Computed values

1. rhombohedral Mg3ZnO4 (R-3m), neutral magnesium vacancy defect (site 1 of 2), 32-atom host supercell: PBE+D3(BJ) net spin moment of the cell 2 μB, largest spin moment on one atom 0.300 μB
2. triclinic MgLa6Pb (P1): DFT (PBE) lattice constant a 3.761 Å, lattice constant b 6.833 Å, lattice constant c 11.21 Å, density 6.492 g/cm³, mean distance to the nearest neighbour 3.433 Å, mean distance from Pb to its 12 nearest neighbours 3.594 Å
3. orthorhombic Mg2BiSb3O12 (Cmm2): SevenNet-l3i5 (machine-learned potential) transverse speed of sound in a polycrystal 3.538 km/s, elastic Debye temperature 511.1 K
4. hexagonal Sr2BrCl2I (P-6m2): PET-OMAD-S (machine-learned potential) (remark: doubtful: the cell and its end members may not have kept one structure) energy of mixing from Sr2Br3I and Sr2Cl3I in the P-6m2 structure 3.735 meV/atom
5. chalcopyrite LiInTe2 (I-42d), (110) surface, 11.5 Å film: DFT (PBE) ionization energy 5.6 eV
6. hexagonal CoPd(11-20) surface (P-6m2), 6.6 Å thick film: DFT (PBEsol) surface energy 2.1 J/m2
7. rhombohedral NaPd2O3 (R-3m): HSE06@PBE calculated band gap 1.4 eV
8. marcasite iron ditelluride(010) surface (Pnnm), 15.4 Å thick film: PW91 (remark: doubtful) work function 4.6 eV
9. trigonal Ga2AlSb3 (P3m1): HSE06@PBE calculated band gap 0.9 eV
10. ilmenite-type magnesium titanate(11-20) surface, 5.1 Å thick film: DFT (PBEsol) surface energy 1.3 J/m2
11. indium arsenide (InAs), (110) film, ~9 Å thick, outermost As replaced by P: PBE0@PBE calculated smallest direct gap 2.131 eV
12. rhombohedral Ga5PAs4(11-20) surface (R3m), 8.1 Å thick film: HSE06 hybrid DFT calculated band gap 1.7 eV; vs measured: bulk GaP0.2As0.8 (alloy, F-43m): band gap 1.65 eV (300 K, direct, electroreflectance)
13. monoclinic BiSbSe2Te (C2/m), sheet, number of layers: 1: vdW-DF-cx electron affinity 4.8 eV
14. Pd5InAs (P4/mmm): WC density of states within about 0.4 eV of the Fermi level 0.238 states/eV per atom
15. monoclinic InGa3O6 (Cm), nitrogen dopant on an oxygen site (site 1 of 6), 5.56% N doping: HSE06@PBE calculated widest gap near the Fermi level 2.861 eV, calculated gap between filled and empty levels 2.861 eV, net spin moment of the cell 1 μB, largest spin moment on one atom 0.299 μB; vs measured: (In0.25Ga0.75)2O3 (alloy): band gap 4.55 eV (PLD film)
16. NaBiSSe (R3m): AM05 lowest optical phonon at the zone centre (negative if imaginary) 88.59 cm⁻¹
17. alpha-gallium(III) oxide(0001) surface, 9.0 Å thick film: DFT (PBE) electron affinity 4.1 eV; vs measured: Ga2O3 (C2/m): electron affinity 4 eV (approximate)
18. orthorhombic HfTiSi4(110) surface (F222), 4.2 Å thick film: DFT (PBEsol) work function 3.7 eV
19. orthorhombic CuSn3O4 (Pmm2): r2SCAN+rVV10 volume 17 Å³/atom
20. hafnium trisulfide (HfS3), arsenic dopant on a sulfur site (4-fold site) in a sheet, 4.17% As doping: DFT (PBEsol) height between the outermost atoms 5.956 Å, mean distance from the doped site to its 4 nearest neighbours 2.724 Å, change in area per atom -0.103 %
21. PtPd3SiGe3 (Pm): DFT (PBE) density of states within about 0.4 eV of the Fermi level 0.290 states/eV per atom
22. orthorhombic Ga3AsBi2(010) surface (Imm2), 13.0 Å thick film: DFT (PBE) work function 4.1 eV
23. orthorhombic MoReS4 (Pmma): rev-vdW-DF2 volume 18 Å³/atom
24. rhombohedral RuCoNiPdSi8 (R3m): DFT (PBE) calculated band gap 0.0 eV
25. Al (Fm-3m): DFT (PBEsol) Drude plasma energy (mean over directions) 12.36 eV, resistivity times mean free path, ρλ (mean over directions) 5.107 10⁻¹⁶ Ω m²; vs measured: plasma energy 15.3 eV (Drude fit to optical data), product of resistivity and mean free path 7.6 10⁻¹⁶ Ω m² (single crystal, by Fuchs' model, residual resistivity against thickness)
26. tetragonal RbKCl2 (P4/mmm): r2SCAN+SOC (remark: doubtful: it includes the strain energy of another functional's geometry) formation energy -2.2 eV/atom
27. 2H-SnS2 (P-3m1), sheet, 1 layer: PBE+D3 electron affinity 5.6 eV; vs measured: SnS2 (P-3m1): electron affinity 4.16 eV (single crystal, 300 K, slight surface contamination, possible band bending, XPS and IPES)
28. trigonal SnGeTi2O8 (P3): WC (remark: doubtful: it includes the strain energy of another functional's geometry) formation energy -2.2 eV/atom
29. LiAgO (P-42m), Pd substituting for Li, 1 in 8: DFT (PBE) (remark: doubtful: the moment doesn't fit the electron count, so bands are partly filled on this k-mesh) net spin moment of the cell 0.500 μB, largest spin moment on one atom 0.142 μB
30. cubic Zr3TiC4 (Pm-3m), chlorine dopant on a carbon site (next to 6 Zr), 1 out of 16: r2SCAN+rVV10 (remark: doubtful: it includes the strain energy of another functional's geometry) substitution energy 0.3 eV
31. Cr3Si (Pm-3n), Al substituting for Si, 1 in 8: DFT (PBE) substitution energy 1.1 eV
32. monoclinic Ni2PI(010) surface (Cm), 7.4 Å thick film: DFT (PBE) surface energy 0.2 J/m2